First-principles data

We ran rVV10 on Ga2S3 (R-3m) (at 6 GPa) and found that its average volume per atom is 17.7 A^3/atom. Measurements on Ga2S3 (Cc) at ambient pressure find a volume of 21.34 Å³/atom (294 K, diffraction).

When In5GaSb5As (No. 156) is calculated with DFT (r2SCAN), the average volume per atom is 33.1 A^3/atom.

We ran HISS on VZnHgGa (No. 51) and found that its calculated energy band gap is 0.00 eV.

We ran DFT (PBEsol) on Fe6NO (No. 148) and found that its average volume per atom is 9.8 A^3/atom.

We ran HSE12s on Cs2FeF6 (No. 164) (opposite spins on successive (10-11) layers) and found that its calculated energy band gap is 2.12 eV.

We ran DFT (PBEsol) on ZrMnIrGe (No. 216) (remark: without LO-TO splitting) and found that its ω_max(Γ) is 226 1/cm.

When BaSrMnZn2As2O2 (No. 107) (under biaxial strain of +1% in the (001) plane, other dimensions fixed) is calculated with PBEsol+DMFT, the calculated energy band gap is 0.72 eV.

When LaTaN2O (Fmmm) is calculated with hybrid DFT (HSE06), the average volume per atom is 13.0 A^3/atom.

We ran DFT (PBEsol) on Ga3BP4 (No. 115) (Pmm2 ordering) and found that its calculated energy band gap is 0.51 eV.

We ran mBJ on MgHg2S3 (No. 9) (+2.4% axial strain along [010] at fixed cross-section) and found that its calculated minimum direct energy gap is 1.690 eV.

We ran GFN1-xTB (tight binding) on a 2D sheet of tungsten disulphide (in-plane εxx = εyy = +0.5%) (remark: without LO-TO splitting) and found that its ω_max(Γ) is 447 1/cm.

We ran DFT (LDA) on cobalt metaborate (No. 15) (FM configuration) and found that its calculated energy band gap is 0.00 eV.

We ran HISS on Ba2UP2O10 (No. 12) and found that its calculated minimum direct energy gap is 5.589 eV.

When La3TiSb5 (No. 193) is calculated with LAK, the calculated energy band gap is 0.00 eV.

We ran hybrid DFT (HSE06) on LiVSe2 (No. 164) (under an applied pressure of 4 GPa) and found that its magnetic moment is 0.50 Bohr magnetons per atom.

We ran DFT (PBEsol) on Y3AlO6 (No. 146) (under an applied pressure of 12 GPa) and found that its average volume per atom is 11.6 A^3/atom.